Computed values

formula	space group	method	volume [Å³/atom]	lab value
intermetallic ScTa2Ga4	I4/mmm	LDA+SOC	16	-
scandium zirconium sulfide (Sc4ZrS)	C2/c	DFT (PBEsol)	22	-
intermetallic IrCu	Pm-3m	DFT (PBEsol)	13	-
CsCl-type AgLa	-	PET-MAD-S 1.6 (machine-learned potential)	27	volume 26.58 Å³/atom (diffraction)